Computed values

compound, symmetry, system, theory, remark, result, experimental value
Al2O3, "Pnnm, #58", -, MACE-MPA-0 (machine-learned potential), -, cell volume per atom 14 Å^3/atom, Al2O3 (R-3c): volume = 8.47 Å³/atom (diffraction)
Co2LaB2, "I4/mmm, #139", "(100) slab, 3.6 Å thick film", PBE, -, "near-Fermi-level density of states (DOS, window half-width ≈ 0.2 eV) 0.519 states/eV per atom", -
TiO, P-62m, "(10-11) surface, 9.5 Å film", r2SCAN, -, "near-Fermi-level density of states (DOS, window half-width ≈ 0.2 eV) 0.364 states/eV per atom", -
CoB, "Pnma, #62", "Fe(Co), 1/16 substitution", PET-OMat-S (machine-learned potential), -, substitution energy E_sub 0.1 eV, -
ZrHfCN, "R3m, #160", "neutral V(Zr), 28 atoms/cell", r2SCAN, -, "near-Fermi-level density of states (DOS, window half-width ≈ 0.4 eV) 0.162 states/eV per atom", -
Cs4PCl, Pmc21, "neutral Cl vacancy, 24-atom cell", PBE, -, calculated energy separation between the highest filled and lowest empty states 0.000 eV, -
SnSi4C2Ge3, "Cm, #8", -, PBEsol, -, minimum interatomic distance 1.887 Å, -
PtCs2C2, "P-3m1, #164", -, PBE, doubtful: it includes the strain energy of another functional's geometry, E_f -0.1 eV atom⁻¹, -
MgCuAs, P4/nmm, "Be substituting for Cu, 1 in 8", PBE, -, unit-cell parameter a 3.998 Å; lattice parameter c 6.356 Å; mean dopant–neighbour distance over the 12 closest atoms 2.740 Å; volume change per atom -0.036 %, -
HfTiO4, C2/m, "(100) surface, 5.1 Å film", PBEsol, -, surface energy per unit area 1.1 J/m2, -
ordered SnSe1.25S0.75, "Cm, #8", -, r2SCAN+D3(BJ), doubtful, effective mass of electrons 0.45 m_0, -
ordered InP0.5Sb0.5, "P3m1, #156", "(11-20) slab, 8.7 Å thick film", LDA, -, surface energy per unit area 0.5 J/m2, -
spinel ZnIn2O4, Fd-3m, -, MACE-MPA-0 (machine-learned potential), -, E_f -1.7 eV atom⁻¹, -
IrTe2, -, "(100) film, about 10 Å thick, with Se for the outermost Te", PBEsol, -, calculated band gap 0.0 eV, -
ordered Hf0.5Ti0.5Si, "Pmc21, #26", -, PBE, -, "near-Fermi-level density of states (DOS, window half-width ≈ 0.4 eV) 0.370 states/eV per atom", -
RuIr, P-6m2, -, PBEsol, -, E_f 0.0 eV atom⁻¹, -